DFT results

DFT (r2SCAN) run on TaMoCN in #25 finished: enthalpy of formation = -0.74 eV per atom
DFT (r2SCAN) run on Ni2PtSi6 in #15 finished: magnetic moment = 0.00 μ_B/atom
DFT (r2SCAN) run on Mn2FeOs2Ir in C2/m finished: largest local moment = 3.22 μB, volume magnetization μ0M = 0.01 T, absolute value of the spin polarization at EF = 10 %, FM stabilisation energy against the most favourable competing order = -113 meV per magnetic atom
RPBE run on RhSnSb in F-43m, (111) surface finished: energy of adsorption of CO (GGA-RPBE) = -0.75 eV
HSEsol run on Y7MoSi8O28 in #1 (remark: the magnetic order is undecided) finished: largest local moment = 1.69 μB, volume magnetization μ0M = 0.06 T
hybrid DFT (HSE06) run on GaSeI in #160 finished: calculated minimum vertical gap between the valence and conduction bands = 0.90 eV
DD-r2SCANH run on Li4Ca3Si2N6 in #12 finished: Eg^dir − Eg (DD-r2SCANH) = 0.08 eV
DFT (r2SCAN) run on MgMo2O7 in #205 finished: volume = 17.8 Å³/atom [lab value: MgMo2O7 (P21/c): volume 15.68 Å³/atom (diffraction)]